rVV10 predicts that GaB3N2As2 (Pmm2) has an average volume per atom of 15 Å³ per atom.
Measurements on MgS (Fm-3m) find a volume of 17.61 Å³/atom (diffraction). DFT-PBEsol predicts that wurtzite magnesium sulfide (No. 186) has an average volume per atom of 23 Å³ per atom.